Compound & Space group & Case & measured & Method & Atomic volume [Å^3/atom] \\
\hline
monoclinic VAu₅ & #10 & +1.5% biaxial strain parallel to (001) & - & SevenNet-l3i5 (machine-learned potential) & 17.6 \\
rhombohedral In₃AlP₃Sb & #160 & - & - & r²SCAN & 26.4 \\
orthorhombic BaMg₂O₃ & #71 & at p = 12 GPa & - & PET-MAD-S 1.6 (machine-learned potential) & 12.1 \\
cubic ZrNiCuAl & #216 & +0.75% biaxial strain parallel to (001) & - & EAM (force field) & 15.0 \\
orthorhombic V₅Ni & #65 & - & - & vdW-DF3-opt1 & 12.4 \\
hexagonal Ti₂Se & #194 & - & Ti2Se (Pnnm): volume 16.46 Å³/atom (diffraction) & PET-OMAD-S (machine-learned potential) & 16.9 \\
trigonal Sc₂LiGa₃ & #156 & - & - & PBEsol & 17.3 \\
Sr2AuAs & Fm-3m & - & - & SOGGA & 26.2 \\
tetragonal ZrNiCuSi₂ & #119 & - & - & SevenNet-0 (machine-learned potential) & 14.2 \\
tetragonal CaCuSn & #129 & - & - & LDA & 21.8 \\
orthorhombic Sr₂Bi₂O₇ & #74 & - & - & r²SCAN & 15.2 \\
cubic ScRhCuMg & #216 & - & - & PET-OMAD-S (machine-learned potential) & 15.5 \\
tetragonal SrCa₃Ga₂ & #99 & - & - & r²SCAN & 31.8 \\
monoclinic Na₂CdSiS₃Te & #8 & - & - & HSE06 & 25.5 \\
hexagonal NbTe & #194 & - & - & r2SCAN+SOC & 21.8 \\
tetragonal Cs₂SeF₂Cl₄ & #139 & - & - & HSE06 & 30.5 \\
rhombohedral In₃AlSb₂As₂ & #160 & -2.4% biaxial strain parallel to (0001) & - & HSE06 & 29.2 \\
tetragonal CsKNa₂S₂ & #99 & - & - & MS0 & 28.3 \\
tetragonal TiMo & #139 & - & - & r²SCAN & 15.9 \\
monoclinic Mg₂S₃O & #4 & - & - & r²SCAN & 16.4 \\
tetragonal Ti₄AuAg & #123 & - & - & PBEsol & 16.6 \\
triclinic KSO₄ & #2 & - & volume 14.60 Å³/atom (diffraction) & BEEF-vdW & 16.3 \\
hexagonal AuCN & #183 & - & - & r2SCAN+D3(BJ) & 16.4 \\
trigonal Ag₂ZrF₆ & #162 & - & - & MS0 & 16.0 \\